First-principles data

* monoclinic Ga2S3 (space group Cc): hybrid DFT (HSE06) theoretical VBM–CBM gap 3.0 eV; vs measured: band gap = 3.05 eV (monoclinic, single crystal, 300 K, thermoreflectance)
* Nb₄Co (space group I4/m), using the Nb₄Rh cell parameters: DFT (PBEsol) theoretical VBM–CBM gap 0.0 eV
* IrPdCuAl (space group F4̄3m): HSEsol theoretical VBM–CBM gap 0.0 eV
* InB4N4P (space group R3m): DFT (PBEsol) theoretical VBM–CBM gap 0.0 eV
* Cs₂Ag₂TiS₄ (space group C222): hybrid DFT (HSE06) theoretical VBM–CBM gap 2.5 eV; vs measured: Cs2Ag2TiS4 (P42/mcm): band gap = 2.44 eV (optical absorption)
* Na₂YBiTe₃Se (space group Pm), -1% (010) biaxial strain: TASK theoretical VBM–CBM gap 2.5 eV
* GeSi7 (space group P-4m2): HSE12 theoretical VBM–CBM gap 1.3 eV
* Rb₂ZrCl₆ (space group R3̄): hybrid DFT (HSE06) theoretical VBM–CBM gap 5.0 eV
* ZnS (space group P3m1), +1.8% shear strain between [0001] and [1-100]: LC-ωPBE theoretical VBM–CBM gap 8.4 eV; vs measured: unstrained ZnS (phase not stated): band gap = 3.7 eV (0 K)
* Rb2PdF2Br2 (space group Pmm2), on the lattice of Rb2PdF2Cl2: evGW@r2SCAN theoretical VBM–CBM gap 4.9 eV
* ordered Ga₀.₂Al₀.₈N (space group I4̄): hybrid DFT (HSE06) theoretical VBM–CBM gap 4.6 eV
* NiAl₂S₄ (space group C2/m): hybrid DFT (HSE06) theoretical VBM–CBM gap 2.4 eV
* Cs₂PbCl₂At₂ (space group I4/mmm): DFT (r2SCAN) theoretical VBM–CBM gap 2.7 eV
* ZnN6 (space group P21/c), +0.5% biaxial strain in the (100) plane: HSE12s theoretical VBM–CBM gap 5.1 eV
* SrHg₂In₂ (space group I4/mmm), using the SrHg₂Al₂ cell parameters: hybrid DFT (HSE06) theoretical VBM–CBM gap 0.0 eV
* ordered Mg₀.₂Hg₀.₄Zn₀.₄Te (space group I4̄m2): DD-r2SCANH theoretical VBM–CBM gap 1.2 eV